Crystal & Symmetry & System & Functional & Remark & Volume [Å³ per atom] & lab value \\
\hline
GeSc$_{2}$SeTe$_{3}$ & Imm2 & -0.75% uniaxial deformation along [001] & MACE-MPA-0 (machine-learned potential) & - & 28 & - \\
CuInO2 & P4mm & - & PBE & - & 13 & CuInO2 (R-3m): volume 13.60 Å³/atom (diffraction) \\
zinc-blende GaSb & F-43m & - & PBE+D3 & - & 29 & - \\
Sr$_{2}$TiNbO$_{6}$ & P4/mmm & - & PBE & - & 13 & - \\
LuTiO3Cl & C2/m & +0.8% biaxial strain in the (010) plane & PBE & - & 15 & - \\
HfZrVN$_{3}$ & P3m1 & -1.6% equibiaxial strain in (0001) & PET-OMat-S (machine-learned potential) & - & 11 & - \\
Ir$_{3}$Ag$_{3}$Sb$_{2}$ & P4mm & - & PBEsol & - & 17 & - \\
CoPd & R$\bar{3}$m & - & PW91 & - & 13 & - \\
SnGeSiN4 & Pm & +1.5% biaxial strain in the (100) plane & PBE & - & 14 & - \\
ordered In$_{0.5}$Ga$_{0.5}$O & P$\bar{6}$m2 & - & PBE+D4 & - & 15 & - \\
orthorhombic IrSi & - & - & PBE & - & 14 & volume 13.99 Å³/atom (diffraction) \\
ordered PbS$_{0.5}$Se$_{0.5}$ & R$\bar{3}$m & - & r²SCAN & - & 28 & - \\
Ru & - & - & r²SCAN & - & 14 & volume 13.57 Å³/atom (diffraction) \\
InN & - & - & SCAN & - & 15 & volume 15.39 Å³/atom (diffraction) \\
ScTaInC & P$\bar{6}$m2 & - & SevenNet-l3i5 (machine-learned potential) & - & 17 & - \\
ordered ZnS$_{0.5}$Se$_{0.5}$ & P3m1 & -1% equibiaxial strain in (0001) & Stillinger-Weber (force field) & - & 21 & - \\
Mn$_{3}$Al & Fm$\bar{3}$m & - & MS2 & not the ground state; doubtful & 12 & - \\
RbBiO$_{3}$ & Pm$\bar{3}$m & -1.6% uniaxial deformation along [110] & PBE & - & 17 & - \\
Co$_{6}$PdNi & Pm & -3% equibiaxial strain in (001) & EAM (force field) & - & 11 & - \\
SnGe$_{5}$ & C2/m & +1% equibiaxial strain in (001) & LDA & - & 24 & - \\
Hg$_{4}$CBr$_{4}$ & I4/mmm & - & r²SCAN & - & 23 & - \\
CoPd$_{2}$Ni$_{3}$ & Amm2 & -1.2% equibiaxial strain in (001) & PET-OMat-S (machine-learned potential) & - & 12 & - \\
MoAg & Cmmm & -3% uniaxial deformation along [100] & PET-OMAD-S (machine-learned potential) & - & 16 & - \\
ordered W$_{0.5}$Mo$_{0.5}$O$_{3}$ & P4cc & -2.25% equibiaxial strain in (001) & PET-OMat-S (machine-learned potential) & - & 14 & - \\